## MoNbAs2 (10-10) (P-3m1), 11.5 Å thick film
PBEsol results
work function Φ: 4.62 eV

## spinel ZnCr2S4 (Fd-3m)
r2SCAN+rVV10 results
remark: doubtful: it includes the strain energy of another functional's geometry
formation energy: -1.14 eV atom⁻¹

## ordered Mg0.25Zn0.75O (11-20) (P3m1), 4.9 Å thick film
PBE results
remark: doubtful: it includes the strain energy of another functional's geometry
surface energy: 1.23 J/m²

## W4Mo3 (0 0 1) (I4/mmm), 11.0 Å thick film
PBEsol results
surface energy: 4.29 J/m²

## CrPb2O5 (C2/m), neutral H at an interstitial site, pure-element reservoirs, 32-atom supercell
r2SCAN results
energy of formation: 0.13 eV

## NiTi2 (Fm-3m)
PBEsol results
formation energy: 0.06 eV atom⁻¹
observed: NiTi2 (Fd-3m): formation enthalpy = -83.68 kJ/mol (298 K)

## Al2O3 (Pbcn)
SevenNet-0 (machine-learned potential) results
atomic volume: 8.6 Å³ per atom
observed: Al2O3 (R-3c): volume = 8.49 Å³/atom (diffraction)

## ordered PbHf0.75Zr0.25O3 (I4mm)
PBE results
remark: doubtful: it includes the strain energy of another functional's geometry
formation energy: -2.57 eV atom⁻¹

## ordered AlAs0.5Sb0.5 (P-4m2), neutral Sb-site vacancy, pure-element reservoirs, 32-atom supercell
PBE results
remark: doubtful: it includes the strain energy of another functional's geometry
energy of formation: 2.42 eV

## Pt2Si (I4/mmm), (100) surface, 9.8 Å film
LDA results
calculated VBM–CBM gap: 0.00 eV

## AgAl (P-6m2), neutral Al interstitial, (0001)-oriented, in-plane biaxial strain of +0.8%, supercell size 36 atoms
PBEsol results
near-Fermi-level density of states (DOS, window half-width ≈ 0.4 eV): 0.286 states/eV per atom

## lime (CaO), (0 0 1)-oriented surface, 9.6 Å thick film
PBE+D3(BJ) results
E_vac − E_VBM: 3.61 eV